First-principles data

At the PET-OMat-S (machine-learned potential) level, the zirconium zinc sulfide Zr4Zn2S in No. 12 shows an isotropic shear modulus μ (Hill approximation) of 51.93 GPa, an E_Hill of 134.2 GPa, a Poisson's ratio νH in the Hill approximation of 0.292, an isotropic aggregate VP of 5.258 km/s, a vt (polycrystal) of 2.852 km/s and a Debye temperature ΘD from the average sound velocity of 351.3 K.

At the SevenNet-0 (machine-learned potential) level, the copper silver indium telluride Cu3AgIn4Te8 in No. 8 shows an isotropic shear modulus μ (Hill approximation) of 9.83 GPa, an E_Hill of 27.21 GPa, a highest phonon frequency at q = 0 for the cell used in the calculation of 171.7 cm^-1, a mixing enthalpy with respect to Pmn21 AgInTe2 and Pmn21 CuInTe2 of -0.697 meV atom⁻¹, a Poisson's ratio νH in the Hill approximation of 0.384 and an isotropic aggregate VP of 3.019 km/s.

At the MACE-MPA-0 (machine-learned potential) level, ordered Zr3.5Ti0.5CoAg3 in No. 107 shows an isotropic shear modulus μ (Hill approximation) of 26.99 GPa, an E_Hill of 74.59 GPa, a highest phonon frequency at q = 0 for the cell used in the calculation of 206.4 cm^-1, a mixing enthalpy with respect to P4/mmm Ti4CoAg3 and P4/mmm Zr4CoAg3 of -5.531 meV atom⁻¹, a Poisson's ratio νH in the Hill approximation of 0.382 and an isotropic aggregate VP of 4.197 km/s.

At the PBEsol level, Pt4Si in P4/nmm shows an isotropic shear modulus μ (Hill approximation) of 78.16 GPa, an E_Hill of 212.4 GPa, a stiffness matrix element C11 of 331.4 GPa, a stiffness matrix element C12 of 233.1 GPa, a stiffness matrix element C13 of 193.6 GPa and a stiffness matrix element C33 of 354.1 GPa.

At the SevenNet-l3i5 (machine-learned potential) level, Ta3V3Si2Ge in No. 174 shows an isotropic shear modulus μ (Hill approximation) of 72.13 GPa, an E_Hill of 191.6 GPa, a highest phonon frequency at q = 0 for the cell used in the calculation of 376.1 cm^-1, a mixing enthalpy with respect to P-62m TaVGe and P-62m TaVSi of -14.54 meV atom⁻¹, a Poisson's ratio νH in the Hill approximation of 0.328 and an isotropic aggregate VP of 5.255 km/s.

According to SevenNet-0 (machine-learned potential), intermetallic CrPt12Pd3 in No. 123 has an isotropic shear modulus μ (Hill approximation) of 52.25 GPa, an E_Hill of 145.3 GPa, a stiffness matrix element C11 of 254.8 GPa, a stiffness matrix element C12 of 204.5 GPa, a stiffness matrix element C13 of 202.5 GPa and a stiffness matrix element C33 of 255.8 GPa.

At the PET-OMAD-S (machine-learned potential) level, intermetallic NbPd3Zn2 in No. 123 shows an isotropic shear modulus μ (Hill approximation) of 66.56 GPa, an E_Hill of 176.2 GPa, a stiffness matrix element C11 of 249.6 GPa, a stiffness matrix element C12 of 106.3 GPa, a stiffness matrix element C13 of 146.0 GPa and a stiffness matrix element C33 of 205.8 GPa.

At the SevenNet-l3i5 (machine-learned potential) level, Ca2Ge3O8 in C2/m shows an isotropic shear modulus μ (Hill approximation) of 55.81 GPa, an E_Hill of 146.5 GPa, a Poisson's ratio νH in the Hill approximation of 0.312, an isotropic aggregate VP of 6.746 km/s, a vt (polycrystal) of 3.525 km/s and a Debye temperature ΘD from the average sound velocity of 511.2 K.

At the PBEsol level, the potassium silver zirconium fluoride KAgZrF6 in No. 149 shows an isotropic shear modulus μ (Hill approximation) of 7.54 GPa, an E_Hill of 20.28 GPa, a stiffness matrix element C11 of 41.63 GPa and a stiffness matrix element C12 of 28.82 GPa.

According to PET-OMAD-S+D3(BJ) (machine-learned potential), Te2AsPS in No. 12 has an isotropic shear modulus μ (Hill approximation) of 26.77 GPa, an E_Hill of 68.90 GPa, a highest phonon frequency at q = 0 for the cell used in the calculation of 284.7 cm^-1 and a Poisson's ratio νH in the Hill approximation of 0.287.

At the PET-OMat-S (machine-learned potential) level, intermetallic WNi4 in No. 12 (remark: doubtful) shows an isotropic shear modulus μ (Hill approximation) of 57.35 GPa, an E_Hill of 157.4 GPa, a Poisson's ratio νH in the Hill approximation of 0.373, an isotropic aggregate VP of 4.969 km/s, a vt (polycrystal) of 2.239 km/s and a Debye temperature ΘD from the average sound velocity of 327.0 K. In the lab, WNi4 (alloy, Fm-3m) shows a Young's modulus of 253 GPa (film, nanoindentation).

At the PBEsol level, C4N2H12Br in No. 14 shows an isotropic shear modulus μ (Hill approximation) of 5.01 GPa, an E_Hill of 12.82 GPa, a Poisson's ratio νH in the Hill approximation of 0.279, an isotropic aggregate VP of 3.179 km/s, a vt (polycrystal) of 1.761 km/s and a Debye temperature ΘD from the average sound velocity of 279.9 K.

At the PET-OMAD-S (machine-learned potential) level, the lithium silver aluminum selenide LiAgAl2Se4 in No. 82 shows an isotropic shear modulus μ (Hill approximation) of 17.53 GPa, an E_Hill of 46.78 GPa, a stiffness matrix element C11 of 64.23 GPa, a stiffness matrix element C12 of 38.19 GPa, a stiffness matrix element C13 of 40.18 GPa and a stiffness matrix element C33 of 58.96 GPa.

At the HSE06 level, Sc2C3N6 in No. 155 shows an isotropic shear modulus μ (Hill approximation) of 35.39 GPa, an E_Hill of 94.74 GPa, a stiffness matrix element C11 of 104.4 GPa, a stiffness matrix element C12 of 56.34 GPa, a stiffness matrix element C13 of 89.41 GPa and a stiffness matrix element C33 of 358.7 GPa.

According to PET-OMat-S (machine-learned potential), CoCu3Au4In4 in P2/m has an isotropic shear modulus μ (Hill approximation) of 34.10 GPa, an E_Hill of 90.31 GPa, a highest phonon frequency at q = 0 for the cell used in the calculation of 227.7 cm^-1, a mixing enthalpy with respect to Imma CuAuIn and Imma CoAuIn of -1.865 meV atom⁻¹, a Poisson's ratio νH in the Hill approximation of 0.324 and an isotropic aggregate VP of 3.508 km/s.

According to SevenNet-0 (machine-learned potential), Y6AsN2S2 in C2/m has an isotropic shear modulus μ (Hill approximation) of 39.49 GPa, an E_Hill of 101.5 GPa, a Poisson's ratio νH in the Hill approximation of 0.284, an isotropic aggregate VP of 5.059 km/s, a vt (polycrystal) of 2.777 km/s and a Debye temperature ΘD from the average sound velocity of 336.0 K.

According to SevenNet-l3i5 (machine-learned potential), ordered La2Rh2In0.5Ga0.5 in No. 12 has an isotropic shear modulus μ (Hill approximation) of 14.92 GPa, an E_Hill of 42.03 GPa, a highest phonon frequency at q = 0 for the cell used in the calculation of 215.6 cm^-1, a Poisson's ratio νH in the Hill approximation of 0.409, an isotropic aggregate VP of 3.413 km/s and a vt (polycrystal) of 1.341 km/s.

According to r2SCAN, Hg4Se3S in Cm has an isotropic shear modulus μ (Hill approximation) of 13.36 GPa, an E_Hill of 36.88 GPa, a highest phonon frequency at q = 0 for the cell used in the calculation of 234.9 cm^-1, a mixing enthalpy with respect to P63mc HgSe and P63mc HgS of 4.317 meV atom⁻¹, a Poisson's ratio νH in the Hill approximation of 0.380 and an isotropic aggregate VP of 2.984 km/s.

According to MACE-MPA-0 (machine-learned potential), the copper nickel vanadium oxide Cu3NiV4O14 in No. 1 has an isotropic shear modulus μ (Hill approximation) of 25.22 GPa, an E_Hill of 65.38 GPa, a highest phonon frequency at q = 0 for the cell used in the calculation of 893.0 cm^-1, a mixing enthalpy with respect to C2/c Cu2V2O7 and C2/c Ni2V2O7 of 5.167 meV atom⁻¹, a Poisson's ratio νH in the Hill approximation of 0.296 and an isotropic aggregate VP of 4.900 km/s.

At the PBEsol level, ordered In0.4Ga0.6As0.2Sb0.8 in No. 44 shows an isotropic shear modulus μ (Hill approximation) of 26.09 GPa, an E_Hill of 66.64 GPa, a Poisson's ratio νH in the Hill approximation of 0.277, a Vickers hardness HV from an empirical formula of 3.940 GPa, an isotropic aggregate VP of 3.884 km/s and a vt (polycrystal) of 2.157 km/s.

According to PBEsol, Mg4In2AsPN8 in No. 6 has an isotropic shear modulus μ (Hill approximation) of 72.78 GPa, an E_Hill of 187.1 GPa, a highest phonon frequency at q = 0 for the cell used in the calculation of 876.5 cm^-1, a mixing enthalpy with respect to Pmn21 Mg2InPN4 and Pmn21 Mg2InAsN4 of 4.220 meV atom⁻¹, a Poisson's ratio νH in the Hill approximation of 0.285 and an isotropic aggregate VP of 7.277 km/s.

At the PET-OMat-S (machine-learned potential) level, Hf2AlSi2 in Immm shows an isotropic shear modulus μ (Hill approximation) of 69.87 GPa, an E_Hill of 179.4 GPa, a Poisson's ratio νH in the Hill approximation of 0.284, an isotropic aggregate VP of 5.169 km/s, a vt (polycrystal) of 2.839 km/s and a Debye temperature ΘD from the average sound velocity of 367.4 K.

At the PBEsol level, the potassium aluminum fluoride K2AlF6 in No. 164 shows an isotropic shear modulus μ (Hill approximation) of 11.97 GPa, an E_Hill of 31.60 GPa, a stiffness matrix element C11 of 51.66 GPa, a stiffness matrix element C12 of 23.83 GPa, a stiffness matrix element C13 of 19.50 GPa and a stiffness matrix element C33 of 38.56 GPa.

According to PET-OMat-S (machine-learned potential), the copper zinc gallium sulfide CuZnGaS3 in No. 8 has an isotropic shear modulus μ (Hill approximation) of 34.41 GPa, an E_Hill of 89.02 GPa, a highest phonon frequency at q = 0 for the cell used in the calculation of 359.8 cm^-1, a Poisson's ratio νH in the Hill approximation of 0.294, an isotropic aggregate VP of 5.306 km/s and a vt (polycrystal) of 2.868 km/s.

According to optPBE-vdW, ZrTi3C2Se2 in P3m1 has an isotropic shear modulus μ (Hill approximation) of 111.1 GPa, an E_Hill of 268.7 GPa, a stiffness matrix element C11 of 283.2 GPa, a stiffness matrix element C12 of 78.20 GPa and a stiffness matrix element C13 of 90.78 GPa.

According to SevenNet-0 (machine-learned potential), ordered MnCo4Al0.5In2.5 in No. 10 has an isotropic shear modulus μ (Hill approximation) of 26.37 GPa, an E_Hill of 74.57 GPa, a highest phonon frequency at q = 0 for the cell used in the calculation of 266.2 cm^-1, a mixing enthalpy with respect to R-3m MnCo4In3 and R-3m MnCo4Al3 of 23.31 meV atom⁻¹, a Poisson's ratio νH in the Hill approximation of 0.414 and an isotropic aggregate VP of 4.512 km/s.

At the PET-OMat-S (machine-learned potential) level, intermetallic VNi2Ga in No. 123 shows an isotropic shear modulus μ (Hill approximation) of 73.74 GPa, an E_Hill of 193.8 GPa, a stiffness matrix element C11 of 250.1 GPa, a stiffness matrix element C12 of 117.2 GPa, a stiffness matrix element C13 of 147.2 GPa and a stiffness matrix element C33 of 240.9 GPa.

At the PET-OMAD-S (machine-learned potential) level, intermetallic Sc4HfAl2 in No. 166 shows an isotropic shear modulus μ (Hill approximation) of 36.09 GPa, an E_Hill of 92.95 GPa, a stiffness matrix element C11 of 137.2 GPa, a stiffness matrix element C12 of 47.94 GPa, a stiffness matrix element C13 of 29.60 GPa and a stiffness matrix element C33 of 168.6 GPa.

According to PET-MAD-S 1.6 (machine-learned potential), Cu2SiS2Se in Imm2 has an isotropic shear modulus μ (Hill approximation) of 32.28 GPa, an E_Hill of 84.81 GPa, a Poisson's ratio νH in the Hill approximation of 0.314, an isotropic aggregate VP of 5.169 km/s, a vt (polycrystal) of 2.692 km/s and a Debye temperature ΘD from the average sound velocity of 338.9 K.

According to PBEsol, K2PtI3Br in No. 38 has an isotropic shear modulus μ (Hill approximation) of 5.61 GPa, an E_Hill of 14.27 GPa, a highest phonon frequency at q = 0 for the cell used in the calculation of 210.7 cm^-1, a mixing enthalpy with respect to P4/mmm K2PtBr4 and P4/mmm K2PtI4 of 1.262 meV atom⁻¹, a Poisson's ratio νH in the Hill approximation of 0.271 and an isotropic aggregate VP of 1.996 km/s.

According to MACE-MPA-0+D3(BJ) (machine-learned potential), Li4Hf3TiRh4Pb4 in P-43m has an isotropic shear modulus μ (Hill approximation) of 62.45 GPa, an E_Hill of 164.7 GPa, a highest phonon frequency at q = 0 for the cell used in the calculation of 427.6 cm^-1, a mixing enthalpy with respect to F-43m LiHfRhPb and F-43m LiTiRhPb of 1.925 meV atom⁻¹, a Poisson's ratio νH in the Hill approximation of 0.319 and an isotropic aggregate VP of 4.480 km/s.

According to PET-OMAD-S (machine-learned potential), ordered HfZr5Al0.5Ga0.5Sb2 in No. 44 has an isotropic shear modulus μ (Hill approximation) of 46.58 GPa, an E_Hill of 121.8 GPa, a highest phonon frequency at q = 0 for the cell used in the calculation of 406.7 cm^-1, a mixing enthalpy with respect to Amm2 HfZr5GaSb2 and Amm2 HfZr5AlSb2 of -0.195 meV atom⁻¹, a Poisson's ratio νH in the Hill approximation of 0.307 and an isotropic aggregate VP of 4.574 km/s.